- FeC<sub>4</sub>O<sub>4</sub>·2H<sub>2</sub>O [R-3]: r²SCAN+U+rVV10 V<sub>zz</sub>(Fe) 17.0 ×10²¹ V/m², electric field gradient asymmetry η at the iron nucleus 0.15
- FrIF<sub>2</sub> [R-3m]: r²SCAN with spin–orbit coupling valence-band spin splitting Δ<sub>v</sub> 0.00 meV, k-linear spin-splitting coefficient of the valence band 0.00 eV Å, spin-splitting energy ΔE (CB) 0.00 meV, spin-splitting parameter α of the conduction band 0.00 eV Å
- La<sub>2</sub>MgIr<sub>3</sub>P<sub>4</sub> [P-4m2]: r2SCAN 5d-projected electron count per La site in the occupied bands 2.3, occupied La 5d band centre relative to E<sub>F</sub> -3.19 eV, 4f-projected electron count per La site in the occupied bands 0.2, occupied La 4f band centre relative to E<sub>F</sub> -1.98 eV, 5d-projected electron count per Ir site in the occupied bands 8.0, occupied Ir 5d band centre relative to E<sub>F</sub> -3.28 eV
- TiCr<sub>2</sub>P<sub>3</sub> [Pm]: r2SCAN minimum Cr–P interatomic distance 2.37 Å, minimum Ti–P interatomic distance 2.47 Å
- Ti<sub>3</sub>Fe<sub>2</sub>Ga<sub>3</sub> [P-62m]: r2SCAN average QTAIM atomic volume of Ti 10.5 Å³, average QTAIM atomic volume of Fe 15.8 Å³, average QTAIM atomic volume of Ga 18.1 Å³
- Y<sub>2</sub>InS [R-3m]: r²SCAN+rVV10 ε″ (interband, 0.5 eV) 20, ε″ (interband, 0.75 eV) 19, ε″ (interband, 1 eV) 25, ε″ (interband, 1.25 eV) 22, ε″ (interband, 1.5 eV) 22, ε″ (interband, 2 eV) 19
- FrAt<sub>2</sub> [C2/m]: r²SCAN+rVV10 average QTAIM atomic volume of Fr 46.0 Å³, average QTAIM atomic volume of At 59.1 Å³
- LuAu4 [I4/m]: r2SCAN density of states at the Fermi energy including spin-orbit interaction 0.27 per eV per atom
- Mg<sub>2</sub>PtSn<sub>2</sub> [C2/m]: r2SCAN Fermi-level DOS projected onto Pt 5d orbitals (per eV per Pt atom) 0.20, Fermi-level DOS projected onto Sn 5s orbitals (per eV per Sn atom) 0.045, Fermi-level DOS projected onto Sn 5p orbitals (per eV per Sn atom) 0.51
- tellurium dioxide [Pnma]: r²SCAN+rVV10 shifted to the HSE06 gap long-wavelength refractive index 2.24, electronic dielectric constant 5.03, index of refraction n for 589 nm light 2.31, double refraction at long wavelengths 0.358, birefringence at a wavelength of 589 nm 0.403, Abbe number 24 [experimental value: TeO2 (alpha, tetragonal paratellurite, P41212): electronic permittivity = 5.38 (single crystal, along c, 300 K, FT-IR reflectance); TeO2 (phase not stated): refractive index = 2.35 (visible); TeO2 (tellurite, Pbca): size of the birefringence = 0.35 (single crystal, at 671 nm)]
- SrLa3Ni8 [R3m]: r2SCAN maximum ρλ over the transport axes 18.6 ×10⁻¹⁶ Ω m²
- RbNbOBr<sub>2</sub>Cl<sub>2</sub> [C2]: r²SCAN with spin–orbit coupling r²SCAN bandgap including SOC 2.19 eV
- Sr2Ti7O16 [R-3]: r2SCAN C15 26.6 GPa
- FeCo2AuN [P4/mmm]: r2SCAN perceptual lightness L* 76, CIELAB a* 0.00, colour coordinate b* 2, CIELAB chroma C* 2
- ordered Hf<sub>1.5</sub>Zr<sub>0.5</sub>Mn [P4/mmm]: r2SCAN DOS(E<sub>F</sub>) 0.82 per eV per atom
- ordered Mg<sub>0.5</sub>Zn<sub>0.5</sub>Al<sub>7</sub> [Amm2]: r2SCAN average Bader charge of Mg 1.55 e, average Bader charge of Zn -0.72 e, average Bader charge of Al -0.06 e
- K2GeSeS2 [C2/m]: r²SCAN+rVV10 shifted to the HSE06 gap n<sub>b</sub>(589 nm) 1.99, refractive index at 589 nm nearly normal to the bc plane 2.10, 589 nm refractive index for polarization 8° off the c-axis 2.19
- YPdCu<sub>4</sub> [F-43m]: r2SCAN shortest Cu–Cu distance 2.46 Å, minimum Pd–Cu interatomic distance 2.91 Å, minimum Y–Cu interatomic distance 2.91 Å
- La<sub>2</sub>PdPt<sub>3</sub>Al<sub>2</sub> [P3m1]: r2SCAN bare plasma frequency ω<sub>pl</sub> 4.40 eV, root mean square (RMS) electron velocity on the Fermi surface 5.71 ×10⁵ m/s, product of resistivity and mean free path 15.8 ×10⁻¹⁶ Ω m², ω<sub>p</sub>,min 3.73 eV, maximum plasma frequency 4.69 eV, ρλ along the most favorable axis 14.2 ×10⁻¹⁶ Ω m²
- KV(SO<sub>4</sub>)<sub>2</sub> [C2/m]: r²SCAN+U C11 71.5 GPa, C12 32.6 GPa, C13 10.0 GPa, C22 159 GPa, C23 25.5 GPa, C33 49.7 GPa
- BaSr<sub>8</sub> [C2/m]: r2SCAN (remark: metallic, and in good metals electrons carry most of the heat) B/G ratio 2.17, v<sub>l</sub> 2.52 km/s, shear-wave speed c<sub>s</sub> 1.35 km/s, average speed of sound 1.50 km/s, T<sub>Debye</sub> 117 K, minimum phonon thermal conductivity 0.20 W m-1 K-1
- rubidium bismuth molybdate [P2<sub>1</sub>/c]: r²SCAN with spin–orbit coupling r²SCAN bandgap including SOC 3.01 eV
- Sr<sub>4</sub>Au<sub>5</sub>Ge<sub>3</sub> [Cm]: r2SCAN DOS(E<sub>F</sub>) 0.27 per eV per atom
- Cs<sub>2</sub>Rb<sub>2</sub>P<sub>2</sub>O<sub>7</sub> [C2/m]: r2SCAN E<sub>form</sub> -2.41 eV per atom
- Ba2Pd2Zn15 [R-3m]: r2SCAN shortest Zn–Zn distance 2.55 Å, minimum Pd–Zn interatomic distance 2.75 Å, minimum Ba–Pd interatomic distance 3.19 Å
- ErHP<sub>4</sub>O<sub>12</sub> [P2<sub>1</sub>/c]: r2SCAN splitting of the top two valence bands 0.00 eV
- C<sub>24</sub>H<sub>40</sub>N<sub>2</sub>Si<sub>2</sub> [P-1]: r²SCAN+rVV10 n-type DOS effective mass 6.6 mₑ, effective density of states in the conduction band at 300 K 4.3e+20 cm^-3, energy offset of the second conduction band from the first 0.48 eV, effective hole mass 5.6 mₑ, density of states effective mass of holes 9.9 mₑ, effective density of states at the valence band edge at 300 K 7.8e+20 cm^-3
- Ni<sub>6</sub>Be<sub>5</sub>B [Cmmm]: r2SCAN maximum ρλ over the transport axes 8.74 ×10⁻¹⁶ Ω m², spin polarization of the current 27 %
- Sr<sub>2</sub>HoTaO<sub>6</sub> [P2<sub>1</sub>/c]: HSE06 (remark: 4f levels left out) calculated minimum direct energy gap 5.55 eV, calculated E<sub>g</sub> (with SOC) 5.40 eV, calculated minimum direct band gap with spin-orbit coupling 5.45 eV
- Sc2Au2Bi [P4/mbm]: r2SCAN calculated E<sub>g</sub> (with SOC) 0.00 eV
- SrRh3C [Pm-3m]: r2SCAN DOS(E<sub>F</sub>) 0.63 per eV per atom
- Sc<sub>4</sub>MgRhGa<sub>2</sub> [R-3m]: r2SCAN Re(ε) at 633 nm 0.79, imaginary part of the relative permittivity at 633 nm 21